First-principles data

As measured, AgCuS (Cmcm) has a density of 6.194 g/cm³ (stromeyerite, X-ray density). As measured, AgCuS (room-temperature orthorhombic (beta), Cmc21) has a band gap of 1.25 eV (powder, 300 K, diffuse reflectance) and a band gap of 0.9 eV (optical diffuse reflectance). silver copper sulfide (AgCuS) (Cmcm) was studied in HSEsol, where its calculated smallest direct band-gap energy Eg,dir equals 1.22 eV, its bandgap calculated with spin–orbit coupling (SOC) equals 1.13 eV, its ρ_calc equals 6.22 g/cc and its E_compound − E_competing phases equals -13 meV per atom.
When K2ZnTe2 (Ibam) is measured, the band gap is 3.0 eV (powder, optical). Within DFT-HSE06, K2ZnTe2 (Ibam) is found to have a calculated smallest direct band-gap energy Eg,dir of 3.09 eV.
Within DFT-HSE06, K2Ge2Si2O7 (P-3m1) is found to have a calculated smallest direct band-gap energy Eg,dir of 4.87 eV and a bandgap calculated with spin–orbit coupling (SOC) of 4.50 eV.
Within DFT-HSE06, cubic Zn2Ti3O8 is found to have a calculated smallest direct band-gap energy Eg,dir of 4.42 eV.